Computed values

According to DFT-r2SCAN, an ordered In0.5Al0.5P0.5Sb0.5(11-20) slab (R3m) (8.5 Å film) has a surface energy of 0.63 J/m².
According to DFT-PBEsol, a HfTaNbC3(11-20) slab (P3m1) (9.5 Å film) has a surface energy of 3.65 J/m².
According to DFT-PBEsol, La2Pt2BiSb (P-4m2) has a density of 10.47 g/cm³, a mean distance to the nearest neighbour of 2.940 Å, a mean distance from Bi to its 4 nearest neighbours of 2.989 Å and a mean distance from Sb to its 4 nearest neighbours of 2.915 Å.
According to PET-OMat-S (machine-learned potential), sodium iodide (NaI) (F-43m) has a bulk modulus of 11 GPa. Experiment gives NaI (rocksalt, Fm-3m) a bulk modulus of 15.1 GPa (293 K).
At the DFT-HSE06 level, the (100) surface of MgGeO3 (C2/m) (12.4 Å film) shows a calculated band gap of 4.75 eV. Experiment gives bulk MgGeO3 (Pbca) an optical gap of 5.68 eV (polycrystal, 295 K, diffuse reflectance).
According to DFT-PBEsol, InBAl2SbP3 (Pmm2) has a mean distance from P to its nearest neighbour of 2.104 Å.
At the DFT-r2SCAN level, Al substituting for Si (site 1 of 2) in GeSi3O8 (C2) (1 in 6) shows a lattice constant a of 7.180 Å, a lattice constant b of 7.173 Å, a lattice constant c of 6.947 Å, a mean distance from the doped site to its 4 nearest neighbours of 1.732 Å and a change in volume per atom of 3.796 %.
According to non-SCC DFTB+LJ (tight binding), a two-dimensional structure of r-boron nitride (R3m) (2 layers) has a mean electron mass of 0.54 electron masses.
At the optB86b-vdW level, GeSb2Se4 (R3m) shows a volume of 25.9 Å³ per atom.
According to PBE+U, CuCrO2 (C2/m) has a largest spin moment on one atom of 2.773 μB. In the lab, CuCrO2 (R-3m) shows an ordered moment of 2.8 μB (single crystal, for Cr, 5 K, neutron diffraction).
At the DFT-r2SCAN level, a Co2PdNi2(110) slab (I4mm) (3.5 Å film) (remark: doubtful: it includes the strain energy of another functional's geometry) shows a surface energy of 2.13 J/m².
At the PBE0@PBE level, a two-dimensional structure of ordered In0.5Ga0.5Se (R3m) (1 layer) (remark: doubtful) shows an electron affinity of 3.86 eV.